MS2 gives Mn3Se4 (space group Fd-3m) a total magnetic moment per atom of 0.4 μ_B/atom. BEEF-vdW predicts that Ga3AsSb2 (space group Cm) has an E_f of 0.0 eV atom⁻¹. DFT-PBEsol predicts that BaSr2Ag3O6 (space group C2/m) has a θD from elastic constants of 372.4 K. PET-MAD-S 1.6 (machine-learned potential) predicts that Sc6Zn5Al (space group Cmmm) (remark: without LO-TO splitting) has a maximum zone-center phonon frequency (no LO-TO splitting) of 294 cm^-1. WC gives AuAl8 (space group I4/mmm) (-1.5% biaxial strain in the (100) plane) a DOS near EF (about ±0.2 eV) of 0.328 states/eV per atom. DFT-HSE06 predicts that chalcopyrite CuAlTe2 (-0.75% uniaxial strain along [001]) has a computed smallest valence-to-conduction band gap at the same k-point of 2.204 eV and a mh* (harmonic average over directions) of 0.320 m0. Experimentally, unstrained CuAlTe2 (I-42d) has a band gap of 2.06 eV. DFT (LDA) gives YIr3Si2 (space group P6/mmm) an E_f of -1.0 eV atom⁻¹. PET-OMAD-S (machine-learned potential) gives A15 V3Ge (space group Pm-3n) (+0.5% uniaxial strain along [110]) a strain energy Es of 0.174 meV atom⁻¹ and a uniaxial stress σ (positive in tension) of 0.874 GPa. DFT-HSE06 gives W2CoNiAl4 (space group P4/mmm) (remark: doubtful: it includes the strain energy of another functional's geometry) an E_f of -0.2 eV atom⁻¹. DFT-HSE06 predicts that RuMoS4Cl (space group P4/nmm) (remark: doubtful: it includes the strain energy of another functional's geometry) has an E_f of -0.2 eV atom⁻¹. DFT-HSE06 predicts that K5AgO2Te (space group P4/mmm) has a computed electronic band gap of 2.7 eV. DFT-HSE06 gives Be3HgS4 (space group P-43m) an E_f of -0.8 eV atom⁻¹.